Computed values

gamma-Ti₃O₅ / r2SCAN / V/N 10.7 Å³ per atom [observed: volume = 10.68 Å³/atom (300 K, diffraction)]
Ni3In2S2 [R-3m] / linear response in PBEsol / electron-phonon interaction constant λ 0.26